First-principles data

* In₂CdF₄ (I4/mmm, tetragonal): r2SCAN calculated smallest direct gap 2.928 eV
* Sn₂PtS₅Se (Cm, monoclinic), ε_biax = +1% in the (100) plane: HSE06@PBE calculated smallest direct gap 1.696 eV
* MgZn₃Te₄ (P3m1, trigonal): PBE calculated smallest direct gap 1.181 eV; vs observed: MgZn3Te4 (alloy, F-43m): band gap 2.4 eV (UV-vis-NIR transmittance)
* ZnIn₂Se₄ (Aem2, orthorhombic), ε_biax = -2.4% in the (001) plane: PBEsol calculated smallest direct gap 0.769 eV; vs observed: unstrained ZnIn2Se4 (alloy, I-42m): smallest direct gap 1.82 eV
* In₃GaP₃As (Pmm2, orthorhombic): LDA calculated smallest direct gap 0.256 eV
* W4S3Se5 (Cm), +1.5% biaxial strain in the (100) plane: AM05 calculated smallest direct gap 1.327 eV
* wurtzite MgSe: HSE06@PBE calculated smallest direct gap 3.571 eV; vs observed: MgSe (zincblende, F-43m): band gap 4.0 eV
* BaCdF₂Cl₂ (R3̄m, rhombohedral): HSE06@PBE calculated smallest direct gap 5.366 eV